Computed values

Task: estimate the DFT (PBEsol) result for BeBiLi (P6₃mc) (remark: without LO-TO splitting).
Answer: highest zone-center phonon 428 cm-1

Q: What does HSE06 hybrid DFT give for LuNa2GaS4 (I-4) (on the lattice of LuAg2GaS4) (remark: without LO-TO splitting)?
A: The highest zone-center phonon is 380 cm-1.

Q: What does DFT (PBEsol) give for Rb2PdO2 (Cmc21)?
A: The bulk modulus is 56 GPa.

Task: estimate the HSE06 hybrid DFT result for CuPY (P6̄m2).
Answer: bulk modulus 112 GPa

Q: What does DFT (PBEsol) give for AlInO₂ (P6₃/mmc) (remark: without LO-TO splitting)?
A: The highest zone-center phonon is 768 cm-1.

Q: What does r2SCAN meta-GGA give for Au₂HgScSi₂ (P6̄m2) (+4.5% (0001) biaxial strain)?
A: The strain normal to the (0001) plane is -4.196 %.

Task: estimate the r2SCAN meta-GGA result for rubidium hexafluorobromate(V) (RbBrF₆) (R3̄m) (+3% (101̄0) biaxial strain).
Answer: volume 17.2 Å³/atom

Task: estimate the r2SCAN meta-GGA result for NiAs-type aluminum arsenide (uniaxial strain ε = +2% along [0001]) (remark: without LO-TO splitting).
Answer: highest zone-center phonon 385 cm-1
In experiments on unstrained AlAs (zinc blende, F-43m), the highest zone-centre phonon is 363 cm⁻¹ (Raman).

Q: What does DFT (PBEsol) give for MnRh2Ga (Fm-3m) (+0.75% uniaxial strain along [001])?
A: The magnetic moment is 1.02 μB/atom.

Task: estimate the HSE06 hybrid DFT result for Ga3AlNAs3 (Amm2).
Answer: calculated band gap 0.00 eV

Task: estimate the DFT (PBEsol) result for Ru₂Ta (P6̄m2).
Answer: lowest optical phonon at the zone centre (negative if imaginary) 21.35 cm⁻¹, resistivity from phonons at 300 K (in the basal plane) 25.11 μΩ cm, resistivity from phonons at 300 K (along c) 66.28 μΩ cm, electron-phonon coupling constant λ 0.940 and electrons' mean free path at 300 K 3.026 nm

Q: What does PET-MAD-S 1.6 (machine-learned potential) give for AlIn₃N₄ (P4̄3m) (+2% biaxial (001) strain at constant perpendicular cell length)?
A: The energy relative to the unstrained cell is 11.29 meV/atom and the mean in-plane stress, positive in tension is 6.153 GPa.